{"formula": "NiFe", "sg": "R-3m", "case": "(10-10) surface, 5.1 Å film", "xc": "DFT-PBE", "computed band gap [eV]": 0.00}
{"formula": "Li5Sn2", "sg": "R-3m", "case": "(0001) surface, 13.2 Å film", "xc": "DFT (LDA)", "computed band gap [eV]": 0.00}
{"formula": "Ga2In4Se5Te", "sg": "Cm", "xc": "HSE06@PBE", "computed band gap [eV]": 0.89}
{"formula": "HfPtSSeTe2", "case": "atomically thin sheet", "xc": "rev-vdW-DF2", "computed band gap [eV]": 0.00}
{"formula": "TiGeO4", "sg": "Cmmm", "case": "(100) surface, 6.4 Å film", "xc": "B3LYP", "computed band gap [eV]": 4.63}
{"formula": "SnSi2", "sg": "I-4m2", "case": "(100) surface, 6.2 Å film, hydrogen-capped", "xc": "HSE06@PBE", "computed band gap [eV]": 1.63}
{"formula": "ordered W0.5Mo0.5Se2", "sg": "C2/m", "case": "atomically thin sheet, 2 layers", "experiment": "W0.5Mo0.5Se2 (monolayer, P63/mmc): optical gap = 1.63 eV (monolayer, 12 K, photoluminescence)", "xc": "hybrid DFT (HSE06)", "computed band gap [eV]": 1.68}
{"formula": "Ge2Mg6Si", "sg": "Immm", "xc": "hybrid DFT (HSE06)", "computed band gap [eV]": 0.58}